With DFT (PBEsol), we obtain for CuAu-ordered CuInS2 (P-4m2) (+2% uniaxial strain along [100]) (remark: without LO-TO splitting) an ω_max(Γ) of 299 cm^-1. In experiments on unstrained CuInS2 (I-42d), the highest zone-centre phonon is 328 cm⁻¹ (infrared spectroscopy).
With PET-OMat-S (machine-learned potential), we obtain for In2BAlN4 (Pm) (remark: without LO-TO splitting) an ω_max(Γ) of 984 cm^-1.
Calculations on In5Ga3N8 (indium gallium nitride) (Cmm2) with PET-MAD-S 1.6 (machine-learned potential) (remark: without LO-TO splitting) yield an ω_max(Γ) of 646 cm^-1.
Calculations on the Ca-Cd compound CaCd2 (I4/mmm) with AM05 (remark: without LO-TO splitting) yield an ω_max(Γ) of 172 cm^-1.
With MACE-MPA-0 (machine-learned potential), we obtain for GeZn2O3 (C2) (remark: without LO-TO splitting) an ω_max(Γ) of 600 cm^-1.
With PBE+D3(BJ), we obtain for Nb2SSe3 (P-6m2) (remark: without LO-TO splitting) an ω_max(Γ) of 363 cm^-1.
With PET-OMat-S+D3(BJ) (machine-learned potential), we obtain for MoSTe (R3m) (+2% uniaxial strain along [1-100]) (remark: without LO-TO splitting) an ω_max(Γ) of 422 cm^-1.
With DFT (PBEsol), we obtain for SnGeSiO6 (P2) (remark: without LO-TO splitting) an ω_max(Γ) of 1066 cm^-1.